Au3PdCu4Sn4 in Amm2, uniaxial strain ∥ [100]: -2.25% by GGA-PBE => mean density of states in a window of roughly ±0.4 eV centred on EF 0.293 states/eV per atom, σ_uniaxial (tensile > 0) -2.598 GPa
PbO, nanosheet, cell parameters taken from SnO by GLLB-SC (remark: doubtful) => mh* (harmonic average over directions) 2.960 m₀
KNbS3 in R3m by GW (G0W0@PBE) => calculated lowest direct bandgap 2.241 eV
Mn3SO6 in R3 by GGA-PBEsol (remark: doubtful) => mh* (harmonic average over directions) 6.668 m₀
Co3Pd in Imm2 by SevenNet-0 (machine-learned potential) => formation energy from the elements 0.07 eV atom⁻¹
wurtzite Si0.5Ge0.5 in P6_3mc, (0001) biaxial strain, ε = +2% by GGA-PBEsol => strain energy 10.04 meV per atom, direction-averaged in-plane stress σip (positive for tension) 3.747 GPa
NaAg in Fd-3m by MS2 => mean density of states in a window of roughly ±0.2 eV centred on EF 0.301 states/eV per atom, average band velocity magnitude at EF 9.161 10⁵ m/s
WN in P6_3mc, (0001) biaxial strain, ε = +3% by MACE-MPA-0 (machine-learned potential) => strain energy 21.33 meV per atom, direction-averaged in-plane stress σip (positive for tension) 8.138 GPa
MoSiC2 in R3m by RPBE => volume 11.9 Å3/atom
Mn3IrAl3Sn in P-6m2, (0001) biaxial strain, ε = -2.4% by DFT-LDA => magnetic moment 0.62 μB/atom
PbSrSn2O6 in Pmm2 by r²SCAN (remark: doubtful) => mh* (harmonic average over directions) 1.622 m₀
hcp Ru in P6_3/mmc, (0001) biaxial strain, ε = +1% by DFT-LDA => volume 13.3 Å3/atom; vs experiment: unstrained Ru (P63/mmc): volume = 13.55 Å³/atom (diffraction)
Li2CaMgP2O8 in P-3 by HSE06@PBE => calculated band gap Eg 7.40 eV
K2In2IClBr2 in P4mm by PBE0 => calculated band gap Eg 3.67 eV
TaTiWMo in Pmmn, uniaxial strain ∥ [100]: -3% by EAM (force field) => strain energy 9.813 meV per atom, σ_uniaxial (tensile > 0) -6.189 GPa
MoTe2, sheet, +4.8% uniaxial strain along a shortest lattice vector by GGA-PBEsol => E_vac − E_CBM 3.98 eV
Mg3CdZn2O6 in P3m1 by PBE+D3(BJ) => mh* (harmonic average over directions) 0.869 m₀
ordered GeSe0.5Te0.5 in Cm, (010) biaxial strain, ε = +1% by GLLB-SC => mh* (harmonic average over directions) 0.276 m₀
PbGePBr in Pmn2_1, (010) biaxial strain, ε = -1% by rev-vdW-DF2 => volume 25.3 Å3/atom
InGa3N4 in P-4m2 by PET-OMat-S+D3(BJ) (machine-learned potential) => Voigt–Reuss–Hill shear modulus 89.18 GPa, E_Hill 225.5 GPa, C11 305.4 GPa, C12 46.93 GPa, C13 124.0 GPa, C33 235.5 GPa
cubic BaSnO3, uniaxial strain ∥ [111]: -1% by PBE+SOC => calculated lowest direct bandgap 1.335 eV; vs experiment: unstrained BaSnO3 (cubic perovskite, Pm-3m): smallest direct gap = 3.5 eV (approximate)
BaPb3 in R-3m by DFT-LDA => mean density of states in a window of roughly ±0.4 eV centred on EF 0.476 states/eV per atom
InSbSe3, sheet, on the lattice of BiSbSe3 by rev-vdW-DF2 (remark: doubtful) => E_vac − E_VBM 5.69 eV
ZrMoN2 in P-3m1, (11-20) biaxial strain, ε = +3% by GGA-PBE => lattice parameter along the a axis 3.020 angstrom, cell length c 6.005 angstrom, density 7.729 g/cm^3, average nearest-neighbor distance 2.254 angstrom, shortest Mo–X distance (X in the first shell) 2.226 angstrom, first-shell Mo bond distance (max.) 2.238 angstrom